Simulation summary

Within vdW-DF-cx, orthorhombic CuTa₂ [Fmmm] is found to have a computed energy gap of 0.00 eV.
tetragonal HgK₂SiSe₄ [I4̄2m] was studied in HSE12, where its computed energy gap equals 3.05 eV.
Within GAM, Co2Pt2Rh3 [R3m] (on the lattice of Co2Pt2Cu3) is found to have a density of states within about 0.2 eV of the Fermi energy of 1.295 states/eV per atom, a near-E_F spin polarization of -13.85 % and a maximum atom-resolved spin moment of 1.993 Bohr magnetons.
Within MACE-MPA-0 (machine-learned potential), rhombohedral NiIrGe₂Si₂ [R3̄m] is found to have a VRH shear modulus G of 34.24 GPa, a modulus of elasticity (Hill average) of 95.63 GPa, a second-order elastic constant C11 of 186.3 GPa, a second-order elastic constant C12 of 129.7 GPa, a second-order elastic constant C13 of 134.1 GPa and a second-order elastic constant C33 of 222.6 GPa.
tetragonal PbIrSr [P4/nmm] (under 4 GPa) was studied in GGA-PBEsol, where its density of states within about 0.2 eV of the Fermi energy equals 0.558 states/eV per atom.
Within r2SCANh, Al4CO4 [Cmc21] (-0.5% uniaxial strain along [100]) is found to have an onset of the high-absorption region (α ≥ 10/μm) of 5.972 eV, a reflectivity at 589 nm of 7.618 %, a RI at 589 nm of 1.762, an extinction coefficient κ (λ = 589 nm) of 0.000, a RI at 193 nm of 2.162 and an extinction coefficient κ (λ = 193 nm) of 0.181. When unstrained Al4CO4 (orthorhombic) is measured, the refractive index is 1.985 (at 589 nm, least principal value).
Al4BAs5 [I-4m2] was studied in r2SCANh, where its computed E_g (direct) equals 1.705 eV.
Within r²SCAN, CuAgP2O4 [P1] (remark: doubtful) is found to have a hole conductivity effective mass (directional harmonic mean) of 3.107 mₑ.
Within GGA-PBEsol, rhombohedral Co₂Np [R3̄m] is found to have an E_form of -0.02 eV atom⁻¹.
Within OFR2, orthorhombic IrRuO₄ [Cmmm] (+2% strain applied along the [010] axis) is found to have a computed energy gap of 0.00 eV.
AuCu2Al [P21/m] was studied in PET-OMAD-S (machine-learned potential), where its lowest zone-center optical phonon frequency (negative if imaginary) equals 66.63 cm-1.
Within GGA-PBEsol, CuS [F-43m] is found to have a density of states within about 0.2 eV of the Fermi energy of 0.788 states/eV per atom, a mean magnitude of the group velocity on the Fermi surface of 5.119 10⁵ m/s and an energy difference ΔE with respect to the C2/m phase of -64.95 meV per atom.
Within r²SCAN, Cs2IrF6 [Fm-3m] (+1% biaxial strain in the (111) plane) is found to have an atomic volume of 20.5 Å3/atom. In the lab, unstrained Cs2IrF6 (P-3m1) shows a volume of 18.78 Å³/atom (296 K, diffraction).
Within MN15-L, orthorhombic TaK₃Se₃Te [Cmc2₁] is found to have a computed E_g (direct) of 1.860 eV.
Within SevenNet-0 (machine-learned potential), ZrTa2C3 [I4/mmm] (+2.4% uniaxial strain along [100]) is found to have an atomic volume of 11.9 Å3/atom.
Within WC, cubic Zn₃CoLa [Pm3̄m] (under 15 GPa) (remark: doubtful) is found to have a maximum atom-resolved spin moment of 0.000 Bohr magnetons.
Within r²SCAN, Sn4GeSiC2 [Pm] is found to have a density of states within about 0.2 eV of the Fermi energy of 0.188 states/eV per atom.
Within GGA-PBEsol, Mg3NbAu4 [P4/mmm] (+1% biaxial strain in the (001) plane) (remark: doubtful: the k-mesh, or the interpolation on it, may be too coarse) is found to have a density of states within about 0.2 eV of the Fermi energy of 0.412 states/eV per atom.
Within GGA-PBEsol, orthorhombic TlCu₂BSe₄ [Ama2] is found to have an atomic volume of 20.7 Å3/atom.
tetragonal ordered Ga₀.₂Al₀.₈P [I4̄m2] (cell parameters taken from GaAl₄As₅) was studied in SCAN (remark: doubtful), where its m_e* equals 0.29 mₑ.
rhombohedral Fe₃TiHfP₂ [R3m] was studied in GGA-PBEsol, where its E_form equals -0.80 eV atom⁻¹.
Within SCAN, Ti3Fe4Ga [P4/mmm] is found to have a density of states within about 0.2 eV of the Fermi energy of 0.375 states/eV per atom.
hexagonal In₂RuZr₆ [P6̄2m] was studied in HSEsol, where its density of states within about 0.2 eV of the Fermi energy equals 0.887 states/eV per atom, its VRH shear modulus G equals 44.96 GPa, its modulus of elasticity (Hill average) equals 119.0 GPa, its second-order elastic constant C11 equals 169.2 GPa, its second-order elastic constant C12 equals 100.5 GPa and its second-order elastic constant C13 equals 73.75 GPa.
Within r2SCAN+D4, triclinic C₆H₁₄N₂O₁₀ [P1̄] (remark: doubtful) is found to have a hole conductivity effective mass (directional harmonic mean) of 2.697 mₑ.